Simulation summary

| Crystal | Space group | Case | Functional | Remark | Result | experiment |
|---|---|---|---|---|---|---|
| Hf3CN2 | P-3m1 | (0001)-plane biaxial strain: +0.8% | PET-MAD-S 1.6 (machine-learned potential) | - | V/N 12.1 Å^3/atom | - |
| InAl3O6 (indium aluminum oxide) | Cm | (100)-plane biaxial strain: -0.75% | DFT-PBEsol | - | V/N 10.5 Å^3/atom | - |
| ThPd2Si2 | I4/mmm | +1.6% biaxial strain in the (001) plane | DFT-PBEsol | without LO-TO splitting | highest Γ-point phonon frequency 419 1/cm | - |
| In2Ga3AlN6 (indium gallium aluminum nitride) | P3m1 | (11-20)-plane biaxial strain: +1.6% | GFN1-xTB (tight binding) | - | total energy per atom referenced to zero strain 3.848 meV per atom; mean in-plane stress (negative in compression) 2.656 GPa | - |
| L10 ZnPt | - | - | DFT-PBE | - | ρλ perpendicular to the c-axis 12.90 10⁻¹⁶ Ω m²; ρλ along the c-axis 8.115 10⁻¹⁶ Ω m² | - |
| KZnLuH6 (potassium zinc lutetium hydride) | P3m1 | - | DFT-PBEsol | without LO-TO splitting | highest Γ-point phonon frequency 1442 1/cm | - |
| Na2MoO4 | Fd-3m | - | DFT-PBEsol | doubtful | electron effective mass 4.46 m₀ | - |
| rutile titanium dioxide | P42/mnm | - | GW (G0W0 from PBE) | - | computed energy gap 3.14 eV | band gap = 3.0 eV (rutile, bulk) |
| Mn2FeO3 (manganese iron oxide) | P-3m1 | - | DFT-HSE06 | - | computed energy gap 0.00 eV | - |
| Ge2SSe | P21/m | - | GW (G0W0 from PBE) | - | computed energy gap 1.23 eV | Ge2SSe (alloy, Pnma): band gap = 1.28 eV (optical absorption) |
| SnSSe | - | sheet | DFT-HSE06 | - | computed energy gap 1.71 eV | - |
| MgZrO3 | Cm | -2.4% biaxial strain in the (001) plane | DFT-PBE | - | computed lowest direct band-gap energy E_dir 2.957 eV | - |
| ZrNbN2 (zirconium niobium nitride) | P4/mmm | - | DFT-PBE | - | DOS at E_F 0.413 states/eV per atom; Fermi velocity averaged over the Fermi surface 9.010 10⁵ m/s | - |
| rutile tungsten dioxide | - | (001)-plane biaxial strain: -2.4% | DFT (LDA) | - | total energy per atom referenced to zero strain 28.95 meV per atom; mean in-plane stress (negative in compression) -17.76 GPa | - |
| HfSSe | P3m1 | under biaxial strain of +3% in the (0001) plane, other dimensions fixed | DFT (LDA) | - | total energy per atom referenced to zero strain 19.05 meV per atom; mean in-plane stress (negative in compression) 4.346 GPa | - |
| HZO (HfZrO4) | Pc | under 3 GPa pressure | DFT-r2SCAN | doubtful | hole effective mass (harmonic mean over directions) 2.614 m₀ | - |